[TASK] GaAl2N3 (gallium aluminum nitride) (Imm2, No. 44), (001)-plane biaxial strain: -2%: calculated bandgap = 4.40 eV; vs experiment: GaAl2N3 (alloy, P63mc): band gap = 4.87 eV (film, optical transmittance and reflectance)
[rSCAN] TiGeO4 (Cmmm, No. 65): calculated bandgap = 1.64 eV
[MGGAC] NaAgC2 (sodium silver carbide) (P4/mmm, No. 123): calculated bandgap = 1.25 eV
[LAK] intermetallic Mg2PdAuAl (C2/c, No. 15): calculated bandgap = 0.00 eV